Simulation summary

Within r2SCAN+rVV10, monoclinic Cr<sub>2</sub>TiTe<sub>2</sub>S<sub>4</sub> [Cm, #8] (remark: doubtful: it includes the strain energy of another functional's geometry) is found to have a ΔH<sub>f</sub> of -0.9 eV/atom. Within PET-OMAD-S (machine-learned potential), tetragonal IrTaCa [P4/nmm, #129] is found to have a ΔH<sub>f</sub> of -0.4 eV/atom. Within PBEsol, monoclinic BiRuAs [P2<sub>1</sub>/c, #14] is found to have a ΔH<sub>f</sub> of -0.1 eV/atom. Zn2PSb2As [Cc] was studied in PBEsol, where its ΔH<sub>f</sub> equals 0.1 eV/atom. Within PET-MAD-S 1.6 (machine-learned potential), Cu8Li3Zn3 [C2/m] is found to have a ΔH<sub>f</sub> of -0.1 eV/atom. Within PBEsol, hexagonal Zn<sub>3</sub>CuSc<sub>3</sub>Si<sub>2</sub> [P-62m, #189] is found to have a ΔH<sub>f</sub> of -0.6 eV/atom. Within HSE06, tetragonal V<sub>4</sub>K<sub>3</sub>CsN<sub>8</sub> [P-4m2, #115] is found to have a ΔH<sub>f</sub> of -0.8 eV/atom. tetragonal SnPt<sub>4</sub>Pd<sub>4</sub> [I4/mmm, #139] was studied in r²SCAN, where its ΔH<sub>f</sub> equals -0.2 eV/atom. Within SCAN+rVV10, orthorhombic Cd<sub>3</sub>Mg<sub>2</sub>Se<sub>2</sub>Te<sub>3</sub> [Imm2, #44] (remark: doubtful: it includes the strain energy of another functional's geometry) is found to have a ΔH<sub>f</sub> of -0.7 eV/atom. Within r2SCAN+SOC, orthorhombic Hf<sub>5</sub>C<sub>4</sub>N [Immm, #71] (remark: doubtful: it includes the strain energy of another functional's geometry) is found to have a ΔH<sub>f</sub> of -1.3 eV/atom. monoclinic Hg<sub>3</sub>Zn<sub>5</sub>Se<sub>4</sub>Te<sub>4</sub> [Cm, #8] was studied in PET-OMAD-S+D3(BJ) (machine-learned potential), where its ΔH<sub>f</sub> equals -0.3 eV/atom. monoclinic Ir<sub>2</sub>RhTe<sub>6</sub> [C2/m, #12] was studied in WC (remark: doubtful: it includes the strain energy of another functional's geometry), where its ΔH<sub>f</sub> equals -0.4 eV/atom. Within rev-vdW-DF2, Ge2SnCl8 [C2/m] is found to have a ΔH<sub>f</sub> of -1.0 eV/atom. Within rVV10, rhombohedral Ge<sub>2</sub>Bi<sub>2</sub>S<sub>2</sub>Te<sub>3</sub> [R3m, #160] is found to have a ΔH<sub>f</sub> of -0.2 eV/atom. monoclinic In<sub>2</sub>ZnSeS<sub>3</sub> [Cm, #8] was studied in PBEsol, where its ΔH<sub>f</sub> equals -0.6 eV/atom. orthorhombic VNbN<sub>2</sub> [Imm2, #44] was studied in MACE-MPA-0 (machine-learned potential), where its ΔH<sub>f</sub> equals -0.9 eV/atom. Within r2SCAN+D3(BJ)+SOC, orthorhombic Ga<sub>2</sub>BAs<sub>2</sub>Sb [Imm2, #44] (remark: doubtful: it includes the strain energy of another functional's geometry) is found to have a ΔH<sub>f</sub> of -0.2 eV/atom. Within PET-MAD-S 1.6 (machine-learned potential), orthorhombic Sn<sub>6</sub>Al<sub>2</sub>Zn<sub>8</sub>SrBa<sub>3</sub> [Fmm2, #42] is found to have a ΔH<sub>f</sub> of -0.4 eV/atom. tetragonal MgTe [P4<sub>2</sub>/mnm, #136] was studied in r²SCAN, where its ΔH<sub>f</sub> equals -1.0 eV/atom. Experimentally, MgTe (P63mc) has a formation enthalpy of -1.08 eV/atom (powder, tabulated experimental enthalpy). orthorhombic Pb<sub>5</sub>STe<sub>4</sub> [Immm, #71] was studied in SevenNet-l3i5 (machine-learned potential), where its ΔH<sub>f</sub> equals -0.4 eV/atom. Within r²SCAN, orthorhombic In<sub>3</sub>Zr<sub>5</sub> [Fmmm, #69] is found to have a ΔH<sub>f</sub> of -0.3 eV/atom. tetragonal AlPt<sub>2</sub>Cr [P4/mmm, #123] was studied in HSE06, where its ΔH<sub>f</sub> equals -0.8 eV/atom. orthorhombic RhNbAs<sub>2</sub> [Pnma, #62] was studied in HSE06 (remark: doubtful: it includes the strain energy of another functional's geometry), where its ΔH<sub>f</sub> equals -0.8 eV/atom. Within PBEsol, tetragonal RhFeBaP<sub>2</sub> [I-4m2, #119] is found to have a ΔH<sub>f</sub> of -1.0 eV/atom.